Simulation summary

With r²SCAN, we obtain for Nb₂CAs MAX phase (+0.75% isotropic strain within the (0001) plane) a length of lattice vector a of 3.369 Å, a lattice constant c of 11.80 Å, a volumetric mass density of 7.809 g cm⁻³, an avg. NN distance rNN of 2.349 Å, a smallest first-neighbour distance of arsenic of 2.677 Å and a d_max from As to its first coordination shell of 2.677 Å. As measured, unstrained Nb2CAs (MAX phase, P63/mmc) has a = 3.31, c = 11.9 Å. As measured, unstrained Nb2CAs (P63/mmc) has a density of 8.025 g/cm³ (theoretical density from lattice parameters). Calculations on intermetallic Ru₂CoCu (No. 47) (+1.5% isotropic strain within the (001) plane) with PBEsol (remark: doubtful) yield a length of lattice vector a of 2.603 Å, a unit cell dimension b of 3.728 Å, a lattice constant c of 5.053 Å, a volumetric mass density of 10.99 g cm⁻³, an avg. NN distance rNN of 2.505 Å and a smallest first-neighbour distance of cobalt of 2.527 Å. With LDA, we obtain for 2H delafossite CuGaO₂ (+0.5% isotropic strain within the (112̄0) plane) a length of lattice vector a of 2.950 Å, a lattice constant c of 11.38 Å, a volumetric mass density of 6.429 g cm⁻³, an avg. NN distance rNN of 1.868 Å, a smallest first-neighbour distance of gallium of 1.975 Å and a d_max from Ga to its first coordination shell of 1.984 Å. As measured, unstrained CuGaO2 (R-3m) has a density of 6.034 g/cm³ (X-ray). With PBEsol, we obtain for gold copper aluminum oxide (AuCuAl₂O₄) (No. 187) (P = 9 GPa) a length of lattice vector a of 2.823 Å, a lattice constant c of 11.65 Å, a volumetric mass density of 7.816 g cm⁻³ and an avg. NN distance rNN of 1.890 Å. Calculations on Ag2V9O19 (C2/m) with PBE+U yield a length of lattice vector a of 12.32 Å, a unit cell dimension b of 3.836 Å, a lattice constant c of 15.68 Å and a β (conventional cell) of 103.9 degrees. Calculations on iron zinc vanadium oxide (FeZn₂V₂O₈) (No. 64) with PBE+U yield a length of lattice vector a of 6.207 Å, a unit cell dimension b of 11.74 Å and a lattice constant c of 8.440 Å. With r²SCAN, we obtain for shcherbinaite (V₂O₅) a length of lattice vector a of 3.550 Å, a unit cell dimension b of 11.59 Å, a lattice constant c of 4.271 Å, a volumetric mass density of 3.438 g cm⁻³, an avg. NN distance rNN of 1.697 Å and a smallest first-neighbour distance of oxygen of 1.590 Å. In the lab, V2O5 (Pmmn) shows a = 3.562 Å (12 K, X-ray powder diffraction, on the paper's own axes) and a density of 3.357 g/cm³. With PBEsol, we obtain for Pb₅C₃Ge₂ (No. 160) (P = 2.5 GPa) a length of lattice vector a of 3.634 Å, a lattice constant c of 57.10 Å, a volumetric mass density of 9.289 g cm⁻³, an avg. NN distance rNN of 2.436 Å and an average distance from the Pb site to its first coordination shell of 2.430 Å.